First-principles data

[HSE06] wolframite-type magnesium wolframate [No. 13], sulfur dopant on an oxygen site (next to 1 W), 1/16 substitution: calculated widest gap near the Fermi level = 3.481 eV, calculated gap between filled and empty levels = 3.481 eV [observed: MgWO4 (P2/c): optical gap 4.17 eV (at an unstated temperature, by ultraviolet–visible spectroscopy, on a sample made by solid-state reaction)]
[HSE06+D3(BJ)] ordered GaTe0.125Se0.5S0.375 [No. 156]: calculated widest gap near the Fermi level = 1.101 eV, calculated gap between filled and empty levels = 1.101 eV
[r2SCAN] Ba2ZrSnO6 [P4/mmm], neutral Ba vacancy, 30-atom cell: calculated widest gap near the Fermi level = 3.849 eV, calculated gap between filled and empty levels = 0.000 eV [observed: undoped BaZr0.5Sn0.5O3 (alloy, Pm-3m): band gap 4.2 eV (UV-vis diffuse reflectance at room temperature)]
[HSE06+D3(BJ)] HfS3 [P21/m], Ga substituting for S (site 2 of 3), 1 in 24: calculated widest gap near the Fermi level = 0.655 eV, calculated gap between filled and empty levels = 0.000 eV [observed: undoped HfS3 (ZrSe3 type, P21/m): optical gap 2.8 eV (optical absorption)]